Simulation summary

Formula  Space group  Case  Method  Remark  Result  experimental value
ordered Sr0.8Ba0.2S  I4/mmm  lattice parameters set to Sr4PbS5 values  HSE06 hybrid DFT  -  computed band gap 3.20 eV  -
Sc2IrAg  Fm-3m  lattice parameters set to Sc2IrCu values  SCAN+rVV10  -  computed band gap 0.00 eV  -
MoNi3Zn2  P4/mmm  -  r2SCAN meta-GGA  -  resistivity times mean free path, ρλ (along c) 11.58 10⁻¹⁶ Ω m²  -
CsTaF3  Pm-3m  -  PBEsol+D3(BJ)-ATM  -  energy of formation -1.86 eV per atom  -
ordered Ge0.75Si0.25  P-4m2  -  PBEsol on HSE06 bands + SOC  doubtful  electron mobility at 300 K (mean over directions) 15540 cm²/(V s); electron mobility at 300 K (along c) 18220 cm²/(V s); electron mobility at 300 K (along the stress) 18220 cm²/(V s); hole mobility at 300 K (mean over directions) 1684 cm²/(V s); hole mobility at 300 K (along c) 1723 cm²/(V s); hole mobility at 300 K (along the stress) 1723 cm²/(V s)  Ge0.75Si0.25 (alloy, Fd-3m): electron mobility 370 cm²/(V s) (2.9e+16 carriers per cm³)
MgCu2SnSeTe3  Cm  -  PET-MAD-S 1.6+D3(BJ) (machine-learned potential)  without LO-TO splitting  top optical phonon 290 cm⁻¹  -
B1 AlN  -  -  DFT (PBEsol)  -  volume 8.3 Å³ per atom  AlN (P63mc): volume 10.43 Å³/atom (diffraction)
TiNbSb  I4/mmm  -  r2SCAN meta-GGA  -  lowest optical phonon at the zone centre (negative if imaginary) 96.05 cm⁻¹  -
orthorhombic Cu2GeSe3  Imm2  under biaxial strain of +1% in the (001) plane  r²SCAN+D3(BJ)  -  density of states within about 0.2 eV of the Fermi level 0.136 states/eV per atom  -
IrCu2Al  F-43m  -  RPA@r²SCAN  -  energy of formation -0.31 eV per atom  -
Ag7Pt  Fm-3m  lattice parameters set to Rh7Pt values  DFT-LDA  -  density of states within about 0.2 eV of the Fermi level 0.229 states/eV per atom  -
RhIr7  Fm-3m  -  PBEsol+DMFT  -  computed band gap 0.00 eV  -
Al2WO6  P-31m  at 7.5 GPa  TASK  -  computed smallest direct gap 3.852 eV  -
3C-SiC  F-43m  -  DFT-LDA  -  computed band gap 1.31 eV  band gap 2.2 eV (3C, bulk)
TiTa4Mo  C2/m  -  EAM (force field)  -  lowest optical phonon at the zone centre (negative if imaginary) 80.55 cm⁻¹  -
La2AgSi  Fm-3m  -  MACE-MPA-0 (machine-learned potential)  -  bulk modulus 53 GPa  -
LaSc3N4  P-6m2  -  SevenNet-0 (machine-learned potential)  -  energy of formation -1.58 eV per atom  -
Au2HgGeS2Se2  C2  -  DFT-LDA  -  mean electron mass 0.26 electron masses  -
Ir4P4Te3S  R3  -  HISS  -  computed smallest direct gap 2.684 eV  -
TaVIr2O8  Immm  (001) biaxial strain, ε_∥ = +1%, ε_⊥ = 0  DFT (PBEsol)  without LO-TO splitting  top optical phonon 778 cm⁻¹  -
PbO  P213  -  PET-OMat-S (machine-learned potential)  -  mean lattice thermal conductivity at 300 K 4.347 W/(m K); mean lattice thermal conductivity at 300 K with a single isotope of each element 4.354 W/(m K)  PbO (phase not stated): thermal conductivity 2.8 W/(m K) (298 K)
MnCo2Pd  P4mm  -  r2SCAN meta-GGA  doubtful: it relaxed to a cell whose proportions differ from the given one's by over 8%  elastic constant C12 132.5 GPa; elastic constant C13 138.0 GPa; elastic constant C33 200.6 GPa; elastic constant C44 109.4 GPa; largest spin moment on one atom 3.890 μB; Poisson's ratio (Hill average) 0.322  -
EuSrSb2As2  Pm  -  DFT (PBEsol)  -  bulk modulus 36 GPa  -
L12 Ni3Sn  Pm-3m  -  DFT-LDA  -  lowest optical phonon at the zone centre (negative if imaginary) 149.4 cm⁻¹  -